Calculated properties

PET-OMat-S (machine-learned potential) run on MoTi₂Si₆ (space group #21) finished: formation energy from the elements = -0.53 eV atom⁻¹
GGA-PBEsol run on Mg₂Cl₃Br (space group #187) finished: formation energy from the elements = -1.64 eV atom⁻¹
PET-OMat-S+D3(BJ) (machine-learned potential) run on TiHf₃S₈ (space group #10), 2D sheet, thickness 1 layer finished: formation energy from the elements = -1.53 eV atom⁻¹
MACE-MPA-0 (machine-learned potential) run on Ga4PAs2Sb (space group Pm) finished: formation energy from the elements = -0.29 eV atom⁻¹
MS2 run on Ag₂SbPS₆ (space group #8) (remark: doubtful: it includes the strain energy of another functional's geometry) finished: formation energy from the elements = -0.08 eV atom⁻¹
rev-vdW-DF2 run on BiSnSbTe₄ (space group #160) finished: formation energy from the elements = -0.22 eV atom⁻¹
MACE-MPA-0 (machine-learned potential) run on Cu₂SeO₅ (space group #12) finished: formation energy from the elements = -0.71 eV atom⁻¹
r2SCAN+D4 run on dibismuth tritelluride (space group #166) (remark: doubtful: it includes the strain energy of another functional's geometry) finished: formation energy from the elements = -0.26 eV atom⁻¹; vs measured: formation enthalpy = -77.4 kJ/mol (298 K)
DFT-LDA run on Pt₂GeSi (space group #51) (remark: doubtful: it includes the strain energy of another functional's geometry) finished: formation energy from the elements = -0.46 eV atom⁻¹
AM05 run on L10 PtFe (space group P4/mmm) (remark: doubtful: it includes the strain energy of another functional's geometry) finished: formation energy from the elements = -0.20 eV atom⁻¹; vs measured: formation enthalpy = -45.9 kJ/mol (give or take 0.02)
r²SCAN run on IrPt₃Si₄ (space group #8) finished: formation energy from the elements = -0.74 eV atom⁻¹
GGA-PBEsol run on lithium osmate (space group #167) finished: formation energy from the elements = -1.40 eV atom⁻¹
GGA-PBE run on PbSnSe2Te (space group R3m) (remark: doubtful: it includes the strain energy of another functional's geometry) finished: formation energy from the elements = -0.30 eV atom⁻¹
PET-MAD-S 1.6 (machine-learned potential) run on AlB₂N₂P (space group #44) finished: formation energy from the elements = -0.81 eV atom⁻¹
SevenNet-l3i5 (machine-learned potential) run on RuRhO4 (space group P21/c) finished: formation energy from the elements = -0.90 eV atom⁻¹
PBE+rVV10L run on Mo8MnCoPt2Ni4 (space group I4/mmm) (remark: doubtful: it includes the strain energy of another functional's geometry) finished: formation energy from the elements = -0.07 eV atom⁻¹
GGA-PBEsol run on betaII-trilithium vanadate finished: formation energy from the elements = -2.43 eV atom⁻¹
r²SCAN run on K₆Si₂O₇ (space group #14) finished: formation energy from the elements = -2.37 eV atom⁻¹
MACE-MPA-0 (machine-learned potential) run on GaInPSb (space group #156) finished: formation energy from the elements = -0.22 eV atom⁻¹
r²SCAN run on Fe2SbAsS2 (space group P21) (remark: doubtful: it includes the strain energy of another functional's geometry) finished: formation energy from the elements = -0.29 eV atom⁻¹
vdW-DF2 run on WCaPb₂O₆ (space group #87) finished: formation energy from the elements = -2.35 eV atom⁻¹
r²SCAN run on ZrHfSr₂O₆ (space group #53) (remark: doubtful: it includes the strain energy of another functional's geometry) finished: formation energy from the elements = -3.69 eV atom⁻¹
r2SCAN+D3(BJ)-ATM+SOC run on Ti₄S₄TeSe₃ (space group #156), 2D sheet, thickness 1 layer (remark: doubtful: it includes the strain energy of another functional's geometry) finished: formation energy from the elements = -1.32 eV atom⁻¹
PBE+D3 run on BiSb₃Se₃Te₃ (space group #8), 2D sheet, thickness 1 layer finished: formation energy from the elements = -0.16 eV atom⁻¹
GGA-PBEsol run on Pd₂SiGe (space group #4) (remark: doubtful: it includes the strain energy of another functional's geometry) finished: formation energy from the elements = -0.43 eV atom⁻¹
PET-MAD-S 1.6+D3(BJ) (machine-learned potential) run on In₄TeSeS₂ (space group #8), 2D sheet, thickness 1 layer finished: formation energy from the elements = -0.58 eV atom⁻¹
MACE-MPA-0 (machine-learned potential) run on MnVP2 (space group Pmn21) finished: formation energy from the elements = -0.66 eV atom⁻¹
AM05 run on CdYRbAs₂ (space group #36) (remark: doubtful: it includes the strain energy of another functional's geometry) finished: formation energy from the elements = -0.72 eV atom⁻¹
GGA-PBEsol run on In₅P₂AsSb₂ (space group #160) finished: formation energy from the elements = -0.10 eV atom⁻¹
LAK run on BiSb₃Te₆ (space group #6) (remark: doubtful: it includes the strain energy of another functional's geometry) finished: formation energy from the elements = -0.01 eV atom⁻¹
r²SCAN run on SnTiHf₄SiGeO₁₆ (space group #47) (remark: doubtful: it includes the strain energy of another functional's geometry) finished: formation energy from the elements = -3.10 eV atom⁻¹
DFT-LDA run on SnSiGe₂ (space group #122) (remark: doubtful: it includes the strain energy of another functional's geometry) finished: formation energy from the elements = 0.04 eV atom⁻¹